Computed values

| compound | symmetry | case | experiment | functional | remark | result |
|---|---|---|---|---|---|---|
| In<sub>2</sub>CdS<sub>4</sub> | Fd-3m | - | band gap 2.3 eV (thiospinel, powder, UV-vis/NIR diffuse reflectance) | HSE06 | - | calculated band gap 2.2 eV |
| ZnEu<sub>2</sub>Ge<sub>2</sub>OS<sub>6</sub> | P-42<sub>1</sub>m | - | - | PBE+D3 | in its own antiferromagnetic order | net magnetization 0.0 μB per atom |
| Ir3Ge7-type Mo<sub>3</sub>Sb<sub>7</sub> | - | - | - | optB86b-vdW | - | net magnetization 0.0 μB per atom |
| Al<sub>20</sub>Ti<sub>2</sub>La | Fd-3m | - | a = 14.771 Å (298 K, diffraction) | r2SCAN+D3 | - | lattice constant a 14.567 angstrom |
| monoclinic ZnAs<sub>2</sub> | - | geometry: r2SCAN | band gap 1.05 eV (monoclinic, exciton optical spectroscopy) | r2SCAN with spin-orbit coupling | - | calculated band gap 0.5 eV |
| EuCdGeSe4 | Ama2 | - | - | LDA | - | V/N 25 Å3/atom |
| green phase BaDy$_{2}$CuO$_{5}$ | - | - | static permittivity 14.9 (ceramic, at 10.56 GHz) | revPBE | - | static dielectric constant 24 |
| MgCs<sub>2</sub>Ge<sub>3</sub>Se<sub>8</sub> | P2<sub>1</sub>2<sub>1</sub>2<sub>1</sub> | - | a = 7.663, b = 12.724, c = 17.772 Å (293 K, diffraction, on the paper's own axes) | HSE06 | - | lattice constant a 7.773 angstrom; unit-cell parameter b 13.781 angstrom; c 17.927 angstrom |
| lorandite (TlAsS<sub>2</sub>) | - | - | - | r2SCAN-L | - | lattice constant a 6.228 angstrom; unit-cell parameter b 11.513 angstrom; c 12.603 angstrom; lattice parameter β 104.75 ° |
| SnCdTl<sub>2</sub>Se<sub>4</sub> | I-42m | r2SCAN+rVV10 optimized structure | band gap 1.39 eV (optical) | r2SCANh | - | calculated band gap 1.4 eV |
| Ta<sub>2</sub>CaO<sub>6</sub> | Pnma | - | - | BLYP | of the electrons alone, at long wavelengths | n 2.20; birefringence 0.213 |
| UB<sub>2</sub> | P6/mmm | - | - | r²SCAN | - | m<sub>spin</sub>(U) 1.05 Bohr magnetons |